First-principles data

According to r2SCAN meta-GGA, the (010) surface of alpha-TiO (C2/m) (t_film = 4.1 Å) (remark: doubtful: it includes the strain energy of another functional's geometry) has a surface energy of 1.20 J/m2.
According to SevenNet-0 (machine-learned potential), Al3InO6 (Pc) has a volume of 9.4 Å³/atom.
At the DFT-LDA level, a neutral Ga vacancy (site 1 of 2) in Ga2Al3P5 (Cm) (30-atom cell) (remark: doubtful: the moment doesn't fit the electron count, so bands are partly filled on this k-mesh) shows a computed widest gap near the Fermi level of 1.202 eV and a computed gap between filled and empty levels of 0.000 eV.
At the HSE06 hybrid DFT level, a sheet of 4H-SnSe2 (2-layer stack) shows a computed smallest direct gap of 1.544 eV. As measured, bulk SnSe2 (CdI2 type (C6), P-3m1) has a smallest direct gap of 1.62 eV (direct transition, optical absorption).
At the DFT-LDA level, a sheet of BiSnSbTe4 (R3m) (2-layer stack) shows an ionization potential of 4.93 eV.
At the DFT (PBEsol) level, the (010) surface of TiNbSi4 (titanium niobium silicide) (Amm2) (t_film = 7.0 Å) shows a work function of 4.61 eV.
At the r2SCAN meta-GGA level, the Rb-Au-Sn compound Rb4Au7Sn2 (R-3m) shows a density of 8.202 g/cm³, a mean distance to the nearest neighbour of 2.939 Å, a lattice constant a of 6.858 Å, a lattice constant c of 29.20 Å and a mean distance from Rb to its 17 nearest neighbours of 3.927 Å. Measurements on it find a = 6.801, c = 29.09 Å (diffraction).
According to PBE+D3(BJ), a sheet of InGaS2 (indium gallium sulfide) (P-3m1) (3-layer stack) (remark: doubtful) has an ionization potential of 5.81 eV.
According to SCAN, a sheet of Sb4Se3Te3 (C2/m) (2-layer stack) has an ionization potential of 5.07 eV.
According to TPSS, the (001) surface of rock-salt LuN (t_film = 7.0 Å) has an ionization potential of 3.16 eV.
At the HSE06@PBE level, the (110) surface of thortveitite-type In2Si2O7 (t_film = 5.1 Å) shows a computed band gap of 4.13 eV.
According to DFT (PBEsol), the (100) surface of YScInN3 (yttrium scandium indium nitride) (C2/m) (t_film = 14.7 Å) has a surface energy of 2.39 J/m2.
At the DFT (PBEsol) level, vacancy-ordered double perovskite SnCs2I6 shows a formation energy of -1.14 eV/atom.
According to DFT (PBEsol), the (110) surface of TiWSi4 (titanium tungsten silicide) (F222) (t_film = 8.1 Å) has a density of states within about 0.2 eV of the Fermi level of 0.496 states/eV per atom.
According to MS2, a neutral O vacancy defect (next to 2 Ti and 1 V) in HfTi2VO8 (hafnium titanium vanadium oxide) (Cmmm) (relative to the pure elements, supercell of 24 atoms) (remark: doubtful: it includes the strain energy of another functional's geometry) has a formation energy of 4.13 eV.
At the DFT (PBEsol) level, the (110) surface of tetrataenite (FeNi) (t_film = 10.5 Å) shows a density of states within about 0.2 eV of the Fermi level of 0.869 states/eV per atom and a largest spin moment on one atom of 2.922 μB.
At the DFT-LDA level, F on the O site (site 2 of 4) in CaZn3O4 (calcium zinc oxide) (R3m) (25% F doping) (remark: doubtful) shows a net spin moment of the cell of 0.000 μB and a largest spin moment on one atom of 0.000 μB.
According to DFT (PBE), N substituting for C in TaVC (P3m1) (1 in 9) has a density of states within about 0.4 eV of the Fermi level of 0.487 states/eV per atom.
According to DFT (PBEsol), the (001) surface of alpha-cristobalite SiO2 (P43212) (8.8 Å film) has a mean distance to the nearest neighbour of 1.587 Å, a distance between the film's outermost nuclei of 7.849 Å and a shortest distance between two atoms of 1.518 Å.
According to HSE06@PBE, the (110) surface of K3GaP2 (potassium gallium phosphide) (C2/c) (t_film = 7.3 Å) has a computed smallest direct gap of 1.861 eV.
At the PET-OMat-S+D3(BJ) (machine-learned potential) level, a sheet of In2GaAl3Te6 (indium gallium aluminum telluride) (remark: doubtful: the cell and its end members may not have kept one structure) shows an energy of mixing from GaAlTe2 and InAlTe2 as such sheets of -0.210 meV/atom.
According to revPBE, a neutral Zr-on-W antisite in Zr3W2Si3 (zirconium tungsten silicide) (P63/mcm) (calculated in a cell of 32 atoms) has a density of states within about 0.4 eV of the Fermi level of 0.541 states/eV per atom.
According to EAM (force field), the (001) surface of Au-Cu compound Au4Cu (C2/m) (t_film = 17.5 Å) has a surface energy of 1.36 J/m2. Experimentally, Cu0.2Au0.8 (alloy) has a mean surface energy of 1.14 J/m² (1123 K).
At the DFT (PBEsol) level, the Au-Zn-Cd compound Au2ZnCd (P2/m) shows a density of states within about 0.4 eV of the Fermi level of 0.293 states/eV per atom and an energy of mixing from AuCd and AuZn in the R-3m structure of 28.14 meV/atom.
At the r2SCAN meta-GGA level, a neutral O vacancy defect (site 1 of 4) in ScLuSi2O7 (C2) (relative to the pure elements, supercell of 33 atoms) shows a formation energy of 6.39 eV.
According to DFT-LDA, the (100) surface of BAl2As2Sb (Imm2) (5.8 Å film) (remark: doubtful: the gap is so narrow that the bands may be crossed or inverted) has a computed smallest direct gap of 0.229 eV.
At the DFT (PBEsol) level, a neutral O vacancy defect (site 4 of 5) in K2TaNbO6 (potassium tantalum niobium oxide) (Pm) (relative to the pure elements, supercell of 30 atoms) shows a formation energy of 5.40 eV.
According to PET-MAD-S 1.6 (machine-learned potential), Hf3C2N (I4/mmm) (remark: without LO-TO splitting) has a highest zone-center phonon of 599 cm-1.
At the SevenNet-0+D3(BJ) (machine-learned potential) level, the (110) surface of Ca3BN3 (P4/mmm) (7.5 Å film) shows a surface energy of 0.77 J/m2.
At the r2SCAN meta-GGA level, AlGa3As3Sb (Pmm2) shows a lattice constant a of 4.095 Å, a lattice constant b of 4.100 Å and a lattice constant c of 11.55 Å.
At the DFT (PBE) level, Sn3ZrAsTe7 (R-3m) (pair in the middle configuration) shows a density of states within about 0.4 eV of the Fermi level of 0.574 states/eV per atom.
According to r2SCAN meta-GGA, SnGe2N4 (Pm) has a mean distance from Ge to its 4 nearest neighbours of 1.869 Å.